AlTi8Sb2(001) surface in C2/m, d_slab = 12.7 Å / DFT-r2SCAN / work function: 3.73 eV
ScGe2 in Cmcm, (100) surface, 3.9 Å film / HISS / work function: 4.16 eV
LaAg3Al2 in P6/mmm, Pb substituting for Al, 1 in 12 / DFT-r2SCAN / lattice constant a: 5.773 Å / lattice constant c: 4.288 Å / mean distance from the doped site to its 6 nearest neighbours: 2.853 Å / change in volume per atom: 1.935 %
La5GaSe4 in I4/m / BEEF-vdW / density of states within about 0.4 eV of the Fermi level: 0.595 states/eV per atom
CrScO4(110) surface in I4_1/amd, d_slab = 9.5 Å / DFT-r2SCAN / magnetic moment: 0.17 μB/atom
ordered In0.5Al0.5Se(010) surface in P-1, d_slab = 5.0 Å / DFT-PBEsol / ionization potential: 5.24 eV
In8Sn3 in C2/m / r²SCAN+D3(BJ)-ATM / density of states within about 0.4 eV of the Fermi level: 0.436 states/eV per atom
Al3GaLa(100) surface in I4mm, d_slab = 10.6 Å / DFT-HSE06 / work function: 3.75 eV
CdCaBa in P2_1/m / vdW-DF-C09 / computed band gap: 0.00 eV
Cu2CaSi(11-20) surface in R-3m, d_slab = 8.1 Å / PET-OMat-S (machine-learned potential) / surface energy: 1.13 J/m2
K2MgGeS4 in I-42m / SevenNet-l3i5 (machine-learned potential) / bulk modulus: 23 GPa
Ga4Au3PdY2 in C222, substitutional tin on the gallium site (site 2 of 3), 1 out of 12 / PET-OMat-S (machine-learned potential) / substitution energy: 0.34 eV
RhNb4(11-20) surface in R-3m, d_slab = 9.1 Å / DFT-HSE06 (remark: doubtful: it includes the strain energy of another functional's geometry) / surface energy: 2.40 J/m2
MgPd5Al4 in P4/mmm, (110) surface, 4.3 Å film / DFT-r2SCAN / work function: 4.57 eV
Cu2CoLa6Ba3 in P-31m / DFT-r2SCAN / density of states within about 0.4 eV of the Fermi level: 1.516 states/eV per atom / highest zone-centre vibration of the computed cell: 137.5 cm⁻¹
Ga2SrO4 in Ama2, neutral oxygen interstitial, 42-atom supercell / DFT (LDA) / net spin moment of the cell: 2 μB / largest spin moment on one atom: 1.241 μB
ordered MoSe1.5Te0.5 in P2/m, atomically thin sheet, 1L nanosheet / HSE06+D3 / computed band gap: 1.92 eV [expt.: MoSe1.5Te0.5 (alloy, P63/mmc): optical gap = 1.42 eV (1 layer, photoluminescence peak)]
BeSe in P-3m1, As substituting for Se, 1 in 18 / r²SCAN+D3(BJ) (remark: doubtful: the moment doesn't fit the electron count, so bands are partly filled on this k-mesh) / net spin moment of the cell: 0.778 μB / largest spin moment on one atom: 0.147 μB
AlGaSc in P-6m2, substitutional tantalum on the scandium site, 1 out of 12 / PET-OMat-S (machine-learned potential) / substitution energy: 1.64 eV
Al8NbTi3 in Cm / DFT-r2SCAN / density of states within about 0.4 eV of the Fermi level: 0.405 states/eV per atom / energy of mixing from TiAl2 and NbAl2 in the Cmmm structure: -6.079 meV/atom
W3V3Ge2(10-10) surface in R32, d_slab = 3.9 Å / vdW-DF3-opt2 (remark: doubtful: it includes the strain energy of another functional's geometry) / surface energy: 2.67 J/m2
Al4RhIr, (010) slab, around 7 Å in thickness, indices relative to the ordered structure's axes, outermost Al exchanged for Pt / HISS / computed band gap: 0.00 eV
MgHf2In3 in Cmmm / DFT-r2SCAN / computed band gap: 0.00 eV
α-PbO2, substitutional zinc on the lead site, 1 out of 8 / DFT-r2SCAN / lattice constant a: 4.908 Å / lattice constant b: 6.032 Å / lattice constant c: 5.453 Å / mean distance from the doped site to its 6 nearest neighbours: 2.062 Å / change in volume per atom: -1.851 %